Calculated properties

B3 aluminum monophosphide
functional: PET-OMAD-S (machine-learned potential)
volume per atom: 20.5 Å3/atom

tetragonal perovskite barium titanium oxide
functional: SevenNet-0 (machine-learned potential)
volume per atom: 13.6 Å3/atom
lab value: volume 12.86 Å³/atom (diffraction)

La2LuO6Sc (No. 156)
functional: DFT (PBE)
volume per atom: 14.5 Å3/atom

Al3Cu (No. 123)
functional: DFT (PBEsol)
volume per atom: 14.6 Å3/atom

HfSTe (P3m1)
functional: PBE+D3(BJ)
volume per atom: 25.1 Å3/atom

H2CdO2 (P-3m1)
functional: PBE+D3(BJ)
volume per atom: 10.0 Å3/atom
lab value: H2CdO2 (Cm): volume 9.85 Å³/atom (diffraction)

AlAs3GaIn (No. 9)
functional: GFN1-xTB (tight binding)
volume per atom: 23.5 Å3/atom

D03 Ta3W
functional: rSCAN
volume per atom: 17.4 Å3/atom

cadmium silicon diarsenide (CdSiAs2) (No. 160)
functional: PET-OMat-S (machine-learned potential)
volume per atom: 25.8 Å3/atom

GeO3Ti (No. 148)
functional: DFT (LDA)
volume per atom: 13.1 Å3/atom

Cu3NiAl4 (Im-3m)
functional: MACE-MPA-0 (machine-learned potential)
volume per atom: 12.8 Å3/atom

SnSi2 (I-4m2)
functional: DFT (PBEsol)
volume per atom: 24.4 Å3/atom

MoN2V (No. 164)
functional: PET-MAD-S 1.6 (machine-learned potential)
volume per atom: 9.4 Å3/atom

As4Ga3In3Sb2 (No. 8)
functional: DFT (r2SCAN)
volume per atom: 27.6 Å3/atom

CN2Ta3 (No. 38)
functional: PET-MAD-S 1.6 (machine-learned potential)
volume per atom: 11.7 Å3/atom

BrCl4K5 (No. 166)
functional: DFT (PBE)
volume per atom: 33.5 Å3/atom